Simulation summary

beta-NaS (space group P63/mmc), (11-20) surface, 4.5 Å film
functional: HSE06@PBE
calculated E_g (direct): 2.898 eV

RbBiO2 (space group C2/c), (001) surface, 5.0 Å film
functional: HSE06 hybrid DFT
calculated E_g (direct): 3.458 eV

AgBiOCl2 (space group Cmcm), atomically thin sheet, 2-layer slab
functional: HSE06@PBE
remark: doubtful: the cells may differ in a second way, such as a distortion that only some of them made, so their differences needn't come from the stated change
calculated E_g (direct): 2.633 eV

GaNbS2Se2 (space group Pm), atomically thin sheet, number of layers: 1
functional: r2SCAN+rVV10
calculated E_g (direct): 0.271 eV

BaTlSiH (space group P3m1), (11-20) surface, 11.3 Å thick layer
functional: DFT-LDA
calculated E_g (direct): 0.685 eV

Pb2SnS2Se (space group P3m1)
functional: HSE06@PBE
calculated E_g (direct): 0.459 eV

ZrNCl (space group R-3m)
functional: vdW-DF-cx
calculated E_g (direct): 2.103 eV
lab value: smallest direct gap = 3.4 eV (at an unstated temperature, by optical absorption)

TiSiC2 (space group P3m1), (11-20) surface, 8.1 Å film
functional: HSE03
calculated E_g (direct): 1.607 eV

SnSSe (space group P63mc), sheet, 2 layers
functional: HSEsol
calculated E_g (direct): 1.855 eV

Hf2ZrSe6 (space group P-31m)
functional: HSE06@PBE
calculated E_g (direct): 2.065 eV

Al2CS (space group R3m)
functional: DFT (PBE)
calculated E_g (direct): 1.816 eV

AgTaS3 (space group Pnma), (001) surface, 6.1 Å thick layer
functional: DFT (PBEsol)
calculated E_g (direct): 0.440 eV

4H-SnS2, atomically thin sheet, 5-layer slab
functional: HSE06@PBE
calculated E_g (direct): 2.280 eV
lab value: bulk SnS2 (CdI2 type (C6), P-3m1): smallest direct gap = 2.88 eV (direct transition, optical absorption)

HfZrO4 (space group Pc), (010) surface, 15.7 Å thick layer
functional: PBE0@PBE
calculated E_g (direct): 6.363 eV

BAs (space group P-6m2)
functional: HSE06@PBE
calculated E_g (direct): 1.082 eV
lab value: BAs (zinc blende, F-43m): smallest direct gap = 4.12 eV (300 K, spectroscopic ellipsometry)

TlSbPBr (space group R3m), (11-20) surface, 7.9 Å film
functional: DFT-LDA
calculated E_g (direct): 1.149 eV

r-BN (space group R3m), sheet, 2 layers
functional: rev-vdW-DF2
calculated E_g (direct): 4.514 eV
lab value: BN (hexagonal (h-BN), P63/mmc): smallest direct gap = 6.4 eV (film, 300 K, photocurrent spectroscopy)

ScZnAlO4 (space group R3m)
functional: HSEsol
calculated E_g (direct): 4.133 eV

Bi2InSbS6 (space group Cm), atomically thin sheet, 2-layer slab
functional: vdW-DF-cx
calculated E_g (direct): 0.993 eV

VGe2Sb (space group R3m), (11-20) surface, 3.6 Å thick layer
functional: DFT (PBE)
calculated E_g (direct): 0.410 eV

Y2GeI2 (space group R-3m), atomically thin sheet, 3-layer slab
functional: rVV10
remark: doubtful: the gap is so narrow that the bands may be crossed or inverted
calculated E_g (direct): 0.461 eV

HfSeS (space group P3m1), sheet, 2 layers
functional: HSE06@PBE
calculated E_g (direct): 2.547 eV

zinc blende GaN (space group F-43m), (110) surface, 9.7 Å thick layer
functional: PBE0@PBE
calculated E_g (direct): 3.297 eV
lab value: bulk GaN (zincblende, F-43m): band gap = 3.3 eV (0 K, direct)

3R-WS2 (space group R3m), sheet, 1 layer
functional: PBE0
calculated E_g (direct): 2.977 eV
lab value: bulk WS2 (3R, R3m): smallest direct gap = 2.06 eV (77 K, A exciton transition energy, exciton binding not added)